{"formula": "SiAsSe₃", "sg": "No. 148", "xc": "hybrid DFT (HSE06)", "calculated minimum direct energy gap [eV]": 1.93}
{"formula": "Fe3O4", "sg": "Cmcm", "xc": "r2SCAN+U", "shear modulus of elasticity [GPa]": 80, "Young's modulus E [GPa]": 211, "lab value": "Fe3O4 (cubic, Fd-3m): Young's modulus = 230 GPa (293 K, polycrystal average from single-crystal data); Fe3O4 (magnetite, inverse spinel, Fd-3m): shear modulus = 60.3 GPa (single crystal, Voigt-Reuss-Hill average from single-crystal constants, GHz ultrasonic interferometry)"}
{"formula": "Eu3GeO", "sg": "Imma", "xc": "DFT (r2SCAN)", "magnetic moment per atom [Bohr magnetons per atom]": 4.20}
{"formula": "NiAlW₂O₈ (nickel aluminum tungsten oxide)", "sg": "No. 1", "xc": "r2SCAN+U", "formation energy per atom [eV atom⁻¹]": -2.26}
{"formula": "Ca2Zn7Al", "sg": "P-4m2", "case": "(100) surface", "xc": "DFT-PBEsol", "surface energy γ [J m⁻²]": 1.08}
{"formula": "Zr₅Al₃N (zirconium aluminum nitride)", "sg": "No. 193", "case": "(213̄2) face", "xc": "DFT (r2SCAN)", "surface energy γ [J m⁻²]": 1.92}
{"formula": "RhSbAs", "sg": "No. 14", "xc": "DFT (r2SCAN)", "formation energy per atom [eV atom⁻¹]": -0.56}
{"formula": "ferberite (iron tungstate)", "xc": "DFT (r2SCAN)", "modulus of volume elasticity [GPa]": 162, "shear modulus of elasticity [GPa]": 44, "Young's modulus E [GPa]": 121, "lab value": "bulk modulus = 136 GPa (powder, high-pressure XRD to 20 GPa)"}
{"formula": "LiBaN", "sg": "P42/mmc", "case": "(101) surface", "xc": "DFT (r2SCAN)", "remark": "perhaps lowered by a distortion", "surface energy γ [J m⁻²]": 0.52}
{"formula": "CaCu3Ti4O12", "sg": "Im-3", "xc": "hybrid DFT (HSE06)", "calculated band gap Eg [eV]": 3.27, "lab value": "band gap = 2.0 eV (photocatalyst sample)"}
{"formula": "Cs₃OBr", "sg": "No. 194", "xc": "DFT (r2SCAN)", "magnetic moment per atom [Bohr magnetons per atom]": 0.00}
{"formula": "Li7TaO6", "sg": "P1", "xc": "the RPA on the volume (on r2SCAN's orbitals)", "RPA equilibrium volume [Å³ per atom]": 8.92}
{"formula": "ZrNb₂C₃ (zirconium niobium carbide)", "sg": "No. 164", "xc": "DFT (r2SCAN)", "shear modulus of elasticity [GPa]": 204, "Young's modulus E [GPa]": 493}
{"formula": "LiSrGe₂ (lithium strontium germanide)", "sg": "No. 62", "case": "(001) face", "xc": "DFT (r2SCAN)", "work function φ [eV]": 2.92}
{"formula": "Zn2Sn2As3N", "sg": "C2", "xc": "DFT (r2SCAN)", "formation energy per atom [eV atom⁻¹]": -0.13}
{"formula": "FeAl₆Sn₂ intermetallic", "sg": "No. 189", "xc": "DFT (r2SCAN)", "calculated band gap Eg [eV]": 0.00}